DFT results

Within HSEsol, rock-salt lithium iodide is found to have an isotropic shear modulus of 14.7 GPa, an isotropic Young's modulus of 36.0 GPa, an isotropic Poisson's ratio of 0.227, an elastic constant C11 of 39.8 GPa, an elastic constant C12 of 13.0 GPa and an elastic constant C13 of 13.0 GPa. Experimentally, it has a shear modulus of 10.89 GPa (rock salt, single crystal, 295 K, Hill average of single-crystal constants, ultrasonic pulse), a Young's modulus of 27.45 GPa (NaCl structure, polycrystal, 298 K, Voigt-Reuss-Hill average of single-crystal constants, from single-crystal elastic constants), a Poisson's ratio of 0.264 (single crystal, 300 K), a C11 of 28.5 GPa (rock salt, single crystal) and a C12 of 14.21 GPa (NaCl type, single crystal, 295 K). hexagonal GdAgGe (P6̄2m, No. 189) was studied in revPBE+D3, where its spin moment of Gd equals 6.98 μB. Within DFT-PBEsol, Mg2Si (Fm-3m) (on the r2SCAN structure) (remark: on the structure from r²SCAN, of the electrons alone, at long wavelengths) is found to have a refractive index of 3.95 and a birefringence of 0.000. Measurements on it find a refractive index of 3.65. sylvanite AgAuTe₄ was studied in RPBE (remark: the same as without the splitting, since it is a metal in RPBE), where its highest phonon at Γ with LO-TO splitting equals 160 cm⁻¹. YAP (yttrium orthoaluminate) was studied in BLYP, where its static permittivity equals 19.4. Measurements on it find a static permittivity of 15.7 (at 10 GHz). RbAuCl4 (C2/c) was studied in vdW-DF-cx, where its volume equals 29.0 Å³ per atom. In experiments on RbAuCl4 (C2/c), the volume is 29.33 Å³/atom (diffraction). rhombohedral B4C (R-3m) was studied in HSEsol, where its bulk modulus equals 244 GPa. Measurements on it find a bulk modulus of 233.3 GPa (rhombohedral boron carbide, ceramic, 300 K, resonant ultrasound spectroscopy). Within HSEsol, 2H-tungsten diselenide (remark: without LO-TO splitting) is found to have a top optical phonon of 324 cm⁻¹. As measured, it has a highest zone-centre phonon of 310 cm⁻¹ (resonant Raman scattering).